tetragonal Ge (P-4m2) by r2SCAN+rVV10 => volume per atom 22.3 Å^3/atom; vs experiment: Ge (Fd-3m): volume = 22.64 Å³/atom (298 K, diffraction)
rhombohedral CuNb3F18 (R-3), (0001) facet by r2SCAN+rVV10 => semi-local DFT ionization potential (IP) 10.65 eV, EA (semi-local DFT) 8.56 eV
LiInSeS (Pna21), P on S's site by r2SCAN+rVV10, against HSE06's band edges => donor CTL below the CB minimum 2.01 eV, acceptor transition level of the dopant relative to the valence-band maximum 1.42 eV, energy separation between the deepest defect level and the nearest band edge 1.42 eV
tetragonal BaTiN2 (P4/nmm) by r2SCAN+rVV10 => B0 117 GPa
tetragonal FeCo3Al2 (P4/mmm) by DFT (r2SCAN) => magnetic moment per atom 0.87 μ_B/atom
orthorhombic Nb2N3 (Pnma) by DFT (LDA) => magnetic moment per atom 0.00 μ_B/atom
CaZn2N2 (P-3m1), (0001) surface by DFT (r2SCAN) (remark: on (0001), C next to Zn, H to N and Zn) => DFT-r2SCAN reaction barrier for CH4 dissociation starting from the free molecule and clean surface 1.06 eV, dissociation barrier of adsorbed CH4 (r2SCAN) 1.14 eV, r2SCAN transition-state energy for CH4 dissociation 1.06 eV
orthorhombic YAu3 (Pmmn) by DFT (r2SCAN) => volume per atom 19.8 Å^3/atom